Ca4Hf3TiO11 [Pm] (fixed Sr4Hf3TiO11 cell) was studied in hybrid DFT (HSE06), where its calculated minimum direct band gap equals 1.341 eV.
A 2D sheet of ZrSe3 (zirconium triselenide) (biaxial strain ε∥ = +4.8%) was studied in DFT (PBEsol), where its calculated minimum direct band gap equals 0.900 eV.
As measured, SnO2 (Pbcn) has a band gap of 3.74 eV (film, optical transmission). Within hybrid DFT (HSE06), alpha-PbO2-type tin dioxide [Pbcn] (remark: doubtful: two programs disagree under PBEsol) is found to have a calculated minimum direct band gap of 3.196 eV.
KBi2NbSe6 [C2/m] was studied in hybrid DFT (HSE06), where its calculated minimum direct band gap equals 0.647 eV.
Within hybrid DFT (HSE06), KLiCrO4 [I-4] (+1% (001) biaxial strain) is found to have a calculated minimum direct band gap of 4.686 eV, a total energy per atom referenced to zero strain of 0.258 meV/atom and a mean biaxial stress (tension positive) of 0.318 GPa.
Within DFT (LDA), Bi5SbS4Te5 [P3m1] (-1% (0001) biaxial strain) is found to have a calculated minimum direct band gap of 0.203 eV.
Within vdW-DF3-opt2, Sr3TeS6 [C2/m] (remark: doubtful: the gap is so narrow that the bands may be crossed or inverted) is found to have a calculated minimum direct band gap of 0.023 eV.
Na2GaH5 [P4/mmm] (fixed Na2AlH5 cell) was studied in hybrid DFT (HSE06), where its calculated minimum direct band gap equals 1.748 eV and its reciprocal of the direction-averaged inverse hole effective mass equals 0.727 m_0.
BaZn2As2 [P-3m1] (+2% (0001) biaxial strain) was studied in revTPSS, where its calculated minimum direct band gap equals 0.255 eV.
Measurements on YAl3B4O12 (R32) at ambient pressure find an optical gap of 7.29 eV (vacuum-ultraviolet transmission cutoff). huntite-type YAl3B4O12 (under 16 GPa) was studied in HLE17, where its calculated minimum direct band gap equals 6.496 eV.
Within SCAN0, Sr3CoC3P2N [Pm] is found to have a calculated minimum direct band gap of 1.754 eV.
Within HSE06+D3(BJ), Sb2STe2 [P2/m] is found to have a calculated minimum direct band gap of 0.541 eV.
Experimentally, unstrained Bi2O3 (β, tetragonal, P-421c) has a band gap of 2.58 eV. Within DFT (PBEsol), ε-Bi2O3 [Pccn] (-2.4% biaxial strain in the (001) plane) is found to have a calculated minimum direct band gap of 1.923 eV.
ZnGa2SnO6 [R3] was studied in DFT (PBEsol), where its calculated minimum direct band gap equals 1.811 eV.
Within hybrid DFT (HSE06), ordered W0.75Mo0.25O3 [I4mm] (under 6 GPa) is found to have a calculated minimum direct band gap of 1.512 eV.
Experiment gives unstrained BiFeO3 (R3c) an ordered moment of 3.8 μB (for Fe, approximate). rhombohedral bismuth ferrite (under +3.6% shear between [1-100] and [11-20]) was studied in r2SCAN0, where its calculated minimum direct band gap equals 4.780 eV and its largest on-site spin moment equals 4.153 μ_B.